First-principles data

We ran MS2 on SnSi3O8 (space group Immm) and found that its electron band mass is 0.32 m_0. We ran PBE on Ta2O5 (space group Cmmm) and found that its lowest Γ-point phonon frequency excluding acoustic modes (imaginary reported as negative) is -38.95 cm-1. When LaRhGe3 (space group I4mm, no. 107) (+2.4% biaxial strain in (110), no Poisson relaxation) is calculated with PBEsol, the density of electronic states g(E) within roughly 0.2 eV on either side of the Fermi level is 0.326 states/eV per atom, the energy difference ΔE with respect to the unstrained lattice is 16.33 meV per atom and the avg. in-plane stress (+ = tension) is 5.293 GPa. When mercuric fluoride (space group P4_2/mnm, no. 136) is calculated with GW (G0W0 from PBE), the calculated E_g (direct) is 4.191 eV. When B2NP (space group P-3m1, no. 164) is calculated with rev-vdW-DF2, the formation energy per atom is 1.1 eV atom⁻¹. When Nb3Co3GeSi2 (space group P-6, no. 174) is calculated with rVV10, the volume is 14 Å^3/atom. When ordered Si0.5Ge0.5 (space group C2/c, no. 15) (pressurized to 2 GPa) is calculated with r2SCAN, the volume is 21 Å^3/atom. We ran PBE on ordered Sn0.5Si0.5O2 (space group P2, no. 3) and found that its electron band mass is 0.53 m_0. When ordered Sn0.25Si0.75 (space group P-4m2, no. 115) (uniaxially strained by +2.25% along [110], zero transverse strain) is calculated with revPBE, the lowest Γ-point phonon frequency excluding acoustic modes (imaginary reported as negative) is 104.2 cm-1. Experiment gives Si (P63/mmc) a highest zone-centre phonon of 516 cm⁻¹ (4-layer polytype, powder, Raman at room temperature). When lonsdaleite silicon is calculated with SevenNet-0 (machine-learned potential) (remark: without LO-TO splitting), the ω_max(Γ) is 413 cm-1. We ran rigid-ion Morse (force field) on Ca3Zn2O5 (space group R-3m, no. 166) and found that its bulk elastic modulus is 135 GPa. When Sc2GaN3 (space group Cm, no. 8) is calculated with PBEsol, the calculated E_g is 1.4 eV. We ran r2SCAN on W2TaN3 (space group P-6m2, no. 187) and found that its density of electronic states g(E) within roughly 0.2 eV on either side of the Fermi level is 0.443 states/eV per atom. When Sc2AlN3 (space group P-3m1, no. 164) is calculated with PBEsol, the calculated E_g is 0.3 eV. We ran PBE on TaZrC2 (space group R-3m) and found that its lowest Γ-point phonon frequency excluding acoustic modes (imaginary reported as negative) is 145.3 cm-1. We ran PBE on ordered LiTa0.5Nb0.5O3 (space group R-3, no. 148) (-1.5% [11-20] uniaxial strain) and found that its energy difference ΔE with respect to the unstrained lattice is 1.847 meV per atom and its σ (uniaxial, tension positive) is -3.300 GPa.